DFT results

MACE-MPA-0 (machine-learned potential) predicts that Mg₂CoCd₃ in R-3m has an elastic constant C44 of 32.52 GPa, a highest zone-center phonon frequency of the computed cell of 241.2 1/cm, a polycrystalline Poisson's ratio ν (Hill average) of 0.315, a vL (polycrystal) of 4.032 km s⁻¹, a S-wave velocity of the polycrystalline material of 2.097 km s⁻¹ and a θD from the mean sound velocity of 257.6 K.

r2SCAN gives BaPb₂ in P-3m1 an elastic constant C44 of 24.67 GPa, a polycrystalline Poisson's ratio ν (Hill average) of 0.282, a vL (polycrystal) of 2.638 km s⁻¹, a S-wave velocity of the polycrystalline material of 1.454 km s⁻¹ and a θD from the mean sound velocity of 143.5 K.

PET-MAD-S 1.6 (machine-learned potential) gives CdPbAs₂ in I-42d an elastic constant C44 of 27.14 GPa, a highest zone-center phonon frequency of the computed cell of 200.7 1/cm, a polycrystalline Poisson's ratio ν (Hill average) of 0.326, a vL (polycrystal) of 3.409 km s⁻¹, a S-wave velocity of the polycrystalline material of 1.731 km s⁻¹ and a θD from the mean sound velocity of 186.2 K.

SevenNet-0 (machine-learned potential) gives Hf₃Zr₃Ru₄Ir₂ in P4/mmm (m/n superlattice, m = 1, n = 1) an elastic constant C44 of 35.16 GPa, a polycrystalline Poisson's ratio ν (Hill average) of 0.451, a vL (polycrystal) of 4.168 km s⁻¹, a S-wave velocity of the polycrystalline material of 1.245 km s⁻¹ and a θD from the mean sound velocity of 162.4 K.

optPBE-vdW predicts that AgGaSe₂ in P-4m2 has an elastic constant C44 of 18.98 GPa, a polycrystalline Poisson's ratio ν (Hill average) of 0.358, a vL (polycrystal) of 3.607 km s⁻¹, a S-wave velocity of the polycrystalline material of 1.695 km s⁻¹ and a θD from the mean sound velocity of 191.5 K. Experiment gives AgGaSe2 (chalcopyrite, I-42d) a Debye temperature of 156 K.

MACE-MPA-0 (machine-learned potential) predicts that Hf₂Sc₂IrNi₂Zn in R-3m (m/n superlattice, m = 2, n = 2) has an elastic constant C44 of 37.64 GPa, a highest zone-center phonon frequency of the computed cell of 214.3 1/cm, a polycrystalline Poisson's ratio ν (Hill average) of 0.336, a vL (polycrystal) of 4.261 km s⁻¹, a S-wave velocity of the polycrystalline material of 2.116 km s⁻¹ and a θD from the mean sound velocity of 274.3 K.

PET-OMat-S (machine-learned potential) predicts that NbVRu₃Ge₂ in R3m (m/n superlattice, m = 1, n = 1) has an elastic constant C44 of 81.23 GPa, a highest zone-center phonon frequency of the computed cell of 251.4 1/cm, a polycrystalline Poisson's ratio ν (Hill average) of 0.321, a vL (polycrystal) of 5.929 km s⁻¹, a S-wave velocity of the polycrystalline material of 3.044 km s⁻¹ and a θD from the mean sound velocity of 407.8 K.

MACE-MPA-0 (machine-learned potential) predicts that Y5B in R-3m has an elastic constant C44 of 19.99 GPa, a highest zone-center phonon frequency of the computed cell of 335.2 1/cm, a polycrystalline Poisson's ratio ν (Hill average) of 0.288, a vL (polycrystal) of 3.888 km s⁻¹, a S-wave velocity of the polycrystalline material of 2.120 km s⁻¹ and a θD from the mean sound velocity of 230.0 K.

PET-OMat-S (machine-learned potential) predicts that VMn₂ in I4/mmm has an elastic constant C44 of 94.91 GPa, a highest zone-center phonon frequency of the computed cell of 313.2 1/cm, a polycrystalline Poisson's ratio ν (Hill average) of 0.279, a vL (polycrystal) of 6.486 km s⁻¹, a S-wave velocity of the polycrystalline material of 3.593 km s⁻¹ and a θD from the mean sound velocity of 527.2 K.

MACE-MPA-0 (machine-learned potential) predicts that CaPd₂SnSi in I4mm has an elastic constant C44 of 23.70 GPa, a highest zone-center phonon frequency of the computed cell of 276.3 1/cm, a polycrystalline Poisson's ratio ν (Hill average) of 0.368, a vL (polycrystal) of 4.086 km s⁻¹, a S-wave velocity of the polycrystalline material of 1.866 km s⁻¹ and a θD from the mean sound velocity of 229.8 K.

PET-OMat-S (machine-learned potential) predicts that Y₂FeAg in P4/mmm has an elastic constant C44 of 25.64 GPa, a polycrystalline Poisson's ratio ν (Hill average) of 0.342, a vL (polycrystal) of 3.946 km s⁻¹, a S-wave velocity of the polycrystalline material of 1.932 km s⁻¹ and a θD from the mean sound velocity of 233.2 K.

r2SCAN gives wurtzite CdS in P6₃mc an elastic constant C44 of 14.64 GPa, a polycrystalline Poisson's ratio ν (Hill average) of 0.374, a vL (polycrystal) of 4.205 km s⁻¹, a S-wave velocity of the polycrystalline material of 1.888 km s⁻¹ and a θD from the mean sound velocity of 215.5 K. In experiments on it, the C44 is 14.9 GPa (hexagonal, single crystal, 298 K), the Poisson's ratio is 0.364 (isotropic average of measured elastic constants), the longitudinal speed of sound is 4.24 km/s (wurtzite), the transverse speed of sound is 1800 m/s (hexagonal, point group 6mm, single crystal, shear mode) and the Debye temperature is 219 K.

PET-OMat-S (machine-learned potential) predicts that ZrNiAuAl in P-3m1 has an elastic constant C44 of 56.59 GPa, a polycrystalline Poisson's ratio ν (Hill average) of 0.325, a vL (polycrystal) of 4.763 km s⁻¹, a S-wave velocity of the polycrystalline material of 2.424 km s⁻¹ and a θD from the mean sound velocity of 316.1 K.

PET-OMat-S (machine-learned potential) predicts that CrMoCN in P-3m1 has an elastic constant C44 of 277.9 GPa, a polycrystalline Poisson's ratio ν (Hill average) of 0.218, a vL (polycrystal) of 9.402 km s⁻¹, a S-wave velocity of the polycrystalline material of 5.648 km s⁻¹ and a θD from the mean sound velocity of 888.4 K.

MACE-MPA-0 (machine-learned potential) predicts that Co₄Al₃Si in P4/mmm has an elastic constant C44 of 138.6 GPa, a highest zone-center phonon frequency of the computed cell of 395.6 1/cm, a polycrystalline Poisson's ratio ν (Hill average) of 0.273, a vL (polycrystal) of 7.380 km s⁻¹, a S-wave velocity of the polycrystalline material of 4.125 km s⁻¹ and a θD from the mean sound velocity of 609.8 K.

PET-OMat-S (machine-learned potential) predicts that CoCuNiSi3 in R3m has an elastic constant C44 of 32.33 GPa, a highest zone-center phonon frequency of the computed cell of 357.6 1/cm, a polycrystalline Poisson's ratio ν (Hill average) of 0.388, a vL (polycrystal) of 5.970 km s⁻¹, a S-wave velocity of the polycrystalline material of 2.557 km s⁻¹ and a θD from the mean sound velocity of 364.2 K.

PET-OMat-S (machine-learned potential) gives Ir₂Co₂SiGe in P4/nmm (m/n superlattice, m = 2, n = 2) an elastic constant C44 of 30.93 GPa, a polycrystalline Poisson's ratio ν (Hill average) of 0.380, a vL (polycrystal) of 4.846 km s⁻¹, a S-wave velocity of the polycrystalline material of 2.130 km s⁻¹ and a θD from the mean sound velocity of 303.9 K.

PET-OMat-S+D3(BJ) (machine-learned potential) predicts that ZnCd₅Se₂Te₄ in P3m1 has an elastic constant C44 of 11.22 GPa, a highest zone-center phonon frequency of the computed cell of 211.0 1/cm, a polycrystalline Poisson's ratio ν (Hill average) of 0.361, a vL (polycrystal) of 3.283 km s⁻¹, a S-wave velocity of the polycrystalline material of 1.530 km s⁻¹ and a θD from the mean sound velocity of 162.3 K.

PET-MAD-S 1.6 (machine-learned potential) gives Mg2TaPd3 in P4/mmm an elastic constant C44 of 71.38 GPa, a highest zone-center phonon frequency of the computed cell of 284.1 1/cm, a polycrystalline Poisson's ratio ν (Hill average) of 0.321, a vL (polycrystal) of 4.207 km s⁻¹, a S-wave velocity of the polycrystalline material of 2.159 km s⁻¹ and a θD from the mean sound velocity of 286.7 K.

MACE-MPA-0 (machine-learned potential) gives Zr3Ta3Al2 in R32 an elastic constant C44 of 56.33 GPa, a highest zone-center phonon frequency of the computed cell of 134.7 1/cm, a polycrystalline Poisson's ratio ν (Hill average) of 0.322, a vL (polycrystal) of 4.504 km s⁻¹, a S-wave velocity of the polycrystalline material of 2.307 km s⁻¹ and a θD from the mean sound velocity of 288.8 K.

PET-OMat-S (machine-learned potential) gives UCuP₂ in P4/nmm an elastic constant C44 of 71.66 GPa, a highest zone-center phonon frequency of the computed cell of 349.1 1/cm, a polycrystalline Poisson's ratio ν (Hill average) of 0.264, a vL (polycrystal) of 4.657 km s⁻¹, a S-wave velocity of the polycrystalline material of 2.637 km s⁻¹ and a θD from the mean sound velocity of 342.3 K.

SevenNet-0 (machine-learned potential) gives Tb₂CuInC in P4/mmm an elastic constant C44 of 24.66 GPa, a highest zone-center phonon frequency of the computed cell of 753.3 1/cm, a polycrystalline Poisson's ratio ν (Hill average) of 0.347, a vL (polycrystal) of 3.889 km s⁻¹, a S-wave velocity of the polycrystalline material of 1.884 km s⁻¹ and a θD from the mean sound velocity of 230.6 K.

PET-MAD-S 1.6 (machine-learned potential) gives VMoWSi₃C₆ in P3m1 (m/n superlattice, m = 1, n = 1) an elastic constant C44 of 67.66 GPa, a highest zone-center phonon frequency of the computed cell of 818.8 1/cm, a polycrystalline Poisson's ratio ν (Hill average) of 0.301, a vL (polycrystal) of 7.657 km s⁻¹, a S-wave velocity of the polycrystalline material of 4.082 km s⁻¹ and a θD from the mean sound velocity of 605.3 K.

HSE06+D3(BJ) gives NbSeSH in R3m (m/n superlattice, m = 2, n = 2) an elastic constant C44 of 24.83 GPa and a polycrystalline Poisson's ratio ν (Hill average) of 0.216.